Simulation summary

## ZnCoMnTe3 in Imm2
DFT (r2SCAN) results
calculated density: 5.41 g cm⁻³
E_hull (compound itself excluded from the hull): 55 meV/atom
atomization energy per atom: 3.08 eV/atom

## K3BaCu7S6 in C2/m, No. 12
hybrid DFT (HSE06) results
calculated band-gap energy: 1.1 eV

## cubic perovskite TlCoF3
r2SCAN+U results
calculated density: 7.52 g cm⁻³
E_hull (compound itself excluded from the hull): -17 meV/atom

## Mn4NF5 in P1, No. 1
r2SCAN+U results
maximum magnetic moment on an individual atom: 4.04 μB
magnetisation μ_0M: 0.00 T
E(lowest non-FM order) − E(FM): -75 meV per magnetic atom

## Li2PtS2 in Immm, No. 71, compare: mixture
RPBE against the same mixture results
RPBE energy relative to the mixture of competing phases: 80 meV/atom

## K2Lu2MnO5 in R3m, No. 160
DFT (r2SCAN) results
ΔH_f: -2.8 eV/atom

## CsScSnSe3 in Cmcm
DFT (r2SCAN) results
magnetic moment: 0.0 μB/atom

## Na2MnTeO6 in P-31c, No. 163
r2SCAN+U results
ΔH_f: -1.8 eV/atom

## B2 RuSi
DFT (PBE) results
modulus of rigidity: 104.9 GPa
Young's modulus E: 277 GPa

## Co5NiPt2 in Amm2, No. 38
DFT (r2SCAN) results
maximum magnetic moment on an individual atom: 2.11 μB
magnetisation μ_0M: 1.38 T
magnitude of the spin polarization at the Fermi level: 58 %
E(lowest non-FM order) − E(FM): 102 meV per magnetic atom

## FeTiI4 in P-3m1, No. 164
r2SCAN+U results
calculated density: 4.76 g cm⁻³
E_hull (compound itself excluded from the hull): 4 meV/atom

## UAsS in P4/nmm, No. 129
DFT (r2SCAN) results
remark: the magnetic order is undecided
maximum magnetic moment on an individual atom: 2.39 μB
magnetisation μ_0M: 0.49 T
magnitude of the spin polarization at the Fermi level: 72 %
E(lowest non-FM order) − E(FM): 1 meV per magnetic atom
measured: ordered moment = 1.14 μB (for U, neutron diffraction), saturation moment per atom = 0.39 μB (4.2 K, spontaneous moment from easy-axis magnetisation)

## CuUN2 in R-3m, No. 166
DFT (r2SCAN) results
calculated minimum direct band gap: 0.61 eV

## CoNiGa2 in Fm-3m, no spin
DFT (r2SCAN) results
calculated density: 9.09 g cm⁻³
atomization energy per atom: 3.99 eV/atom
N(E_F): 0.88 per eV per atom

## Tl2PbHfS4 in C2/c
r2SCAN+rVV10 results
calculated density: 7.59 g cm⁻³
E_hull (compound itself excluded from the hull): -9 meV/atom
atomization energy per atom: 4.41 eV/atom

## CrVMoO7 in P-1, No. 2
DFT (r2SCAN) results
calculated density: 3.72 g cm⁻³
atomization energy per atom: 5.70 eV/atom

## La3ScO6 in R-3, No. 148
TASK results
calculated TASK band gap indirectness (E_dir − E_g): 0.03 eV

## Mg2Fe2O5 in Cmcm, No. 63
r2SCAN+U results
maximum magnetic moment on an individual atom: 3.92 μB
magnetisation μ_0M: 0.00 T
E(lowest non-FM order) − E(FM): -44 meV per magnetic atom

## TaNi6Al in P-6m2, No. 187
DFT (r2SCAN) results
calculated density: 10.12 g cm⁻³
E_hull (compound itself excluded from the hull): 57 meV/atom
atomization energy per atom: 5.29 eV/atom
N(E_F): 0.39 per eV per atom

## Ni2Mn3O8 in C2/m, No. 12
r2SCAN+U results
ΔH_f: -1.7 eV/atom

## BaCu2Se2 in I4/mmm, No. 139
optB86b-vdW results
ΔH_f: -0.9 eV/atom

## Sr2RhO4 in I4/mmm, No. 139
DFT (r2SCAN) results
remark: the magnetic order is undecided
maximum magnetic moment on an individual atom: 0.60 μB
magnetisation μ_0M: 0.14 T
magnitude of the spin polarization at the Fermi level: 91 %
E(lowest non-FM order) − E(FM): 0.0 meV per magnetic atom

## HfSb in P2_13, No. 198
DFT (r2SCAN) results
calculated density: 11.29 g cm⁻³
E_hull (compound itself excluded from the hull): 12 meV/atom
atomization energy per atom: 5.07 eV/atom
N(E_F): 0.40 per eV per atom

## Sr3Mn2P2F4 in I4/mmm, No. 139
DFT (r2SCAN) results
calculated band-gap energy: 1.0 eV

## Ra3IBr5 in Imm2
hybrid DFT (HSE06) results
calculated band-gap energy: 5.0 eV

## K4(CO3)(O2) in P-1, No. 2
DFT (r2SCAN) results
ΔH_f: -1.6 eV/atom

## CuScS2 in Cm, No. 8, spin-unpolarized
DFT (r2SCAN) results
average volume per atom: 18 A^3/atom
measured: CuScS2 (P3m1): volume = 18.40 Å³/atom (diffraction)

## Li3LaCrN3 in R-3
DFT (r2SCAN) results
magnetic moment: 0.0 μB/atom

## YPtGa2 in Cmcm
DFT (r2SCAN) results
bulk modulus B: 117 GPa

## Sm2Zn17 in R-3m
DFT (PBE) results
bulk modulus B: 81 GPa

## BaWON2 in P31
DFT (r2SCAN) results
average volume per atom: 14 A^3/atom

## ilmenite NiTiO3 in R-3
r2SCAN+rVV10 results
average volume per atom: 10 A^3/atom
measured: volume = 10.11 Å³/atom (diffraction)